When OsOCl2 [Immm] is calculated with r2SCAN, the magnetic moment is 0.00 μB/atom.
We ran r2SCAN+rVV10 on Mg₉Se₈I₂ [P-3m1] and found that its static dielectric constant is 12.9.
When RhMg₂Ge₂ [P4/mbm] is calculated with r2SCAN, the volume is 17.0 Å³/atom.
We ran PBEsol, at 300 K with vibrations on LaNbO₄ (lanthanum niobate) [I4₁/amd] and found that its volume at 300 K with vibrations by PBEsol is 16.28 Å³ per atom. In experiments on LaNbO4 (C2/c), the volume is 13.85 Å³/atom (diffraction).
When KBi(IO3)4 [Cc] is calculated with r2SCAN+rVV10, the volume is 15.8 Å³/atom.
When Bi₃CsS₅ [Pnma] is calculated with r2SCAN+rVV10, the computed band gap is 1.71 eV.
We ran r2SCAN on CuNi₃Ta₄Si₄ [Pm] and found that its bulk modulus is 230 GPa.
We ran r2SCAN on CuCs₂P [Cmcm] (element: Cu) and found that its field gradient Vzz at Cu is -10.76 10²¹ V/m², its asymmetry η of the gradient at Cu is 0.16, its quadrupole coupling of ⁶³Cu is 57.25 MHz and its quadrupole resonance frequency of ⁶³Cu is 28.75 MHz.